| crystal | space group | case | theory | remark | result | measured |
|---|---|---|---|---|---|---|
| Ga3PAsSb (100) surface | #44 | 10.1 Å film | LDA | - | valence band maximum below the vacuum level 4.8 eV | - |
| Mo4Te7Se | - | two-dimensional crystal | r²SCAN | doubtful | valence band maximum below the vacuum level 5.2 eV | - |
| monoclinic zirconium oxide | #14 | F dopant on an O site (3-fold site), 1 in 16 | WC | doubtful: it includes the strain energy of another functional's geometry | substitution energy E_sub 1.0 eV | - |
| MoTi (010) surface | #65 | 21.0 Å film | GGA-PBE | - | surface energy σ 2.2 J/m² | - |
| BaTiO3 | Amm2 | neutral Ti vacancy, 30-atom cell | GGA-PBEsol | - | average outward breathing displacement of the defect's nearest neighbours 0.192 Å; maximum displacement of a host atom from its unrelaxed position 0.299 Å | - |
| Sn2S3Se | #44 | - | GGA-PBEsol | - | calculated energy gap 0.6 eV | - |
| alpha-lithium metaaluminate (11-20) surface | - | 4.2 Å film | GGA-PBEsol | - | E_vac − E_CBM 2.8 eV | - |
| Au2ZnSnTe4 | I-42m | Bi substituting for Sn, 1 in 4 | GGA-PBEsol | - | lattice parameter a 6.300 Å; unit-cell parameter c 12.56 Å; average of the 4 shortest interatomic distances from the doping site 2.988 Å; relative change in mean atomic volume 0.878 % | - |
| AlScN2 (010) surface | #59 | 4.4 Å film | GGA-PBE | - | calculated energy gap 1.5 eV | - |
| CdZn4Se5 | Cm | - | optB88-vdW | - | calculated largest gap near EF 0.918 eV; calculated energy separation between the highest filled and lowest empty states 0.918 eV | Cd0.2Zn0.8Se (alloy, zincblende, F-43m): band gap 2.37 eV (film, 300 K, spectroscopic ellipsometry) |
| carbon | #141 | neutral single vacancy, under -1% of biaxial strain in the (001) plane, 32-atom cell, from the pure elements | LDA | doubtful: it includes the strain energy of another functional's geometry | formation energy 6.9 eV | C (graphite, P63/mmc): vacancy formation energy 7 eV (experimental estimate) |
| YB2C2 | #127 | Sc dopant on an Y site, 1 in 8 | rev-vdW-DF2 | doubtful: it includes the strain energy of another functional's geometry | substitution energy E_sub 0.5 eV | - |
| antifluorite potassium monoxide (110) surface | #225 | 4.5 Å film | PBE+D3(BJ) | - | calculated Eg^dir 0.959 eV | - |
| TiZrC2 (110) surface | #123 | 4.5 Å film | MACE-MPA-0 (machine-learned potential) | - | surface energy σ 2.0 J/m² | - |
| Pb3S2Se (11-20) surface | #164 | 8.4 Å film | GGA-PBEsol | - | calculated energy gap 1.2 eV | - |
| AlGaN2 | #156 | - | WC | - | calculated energy gap 2.8 eV | - |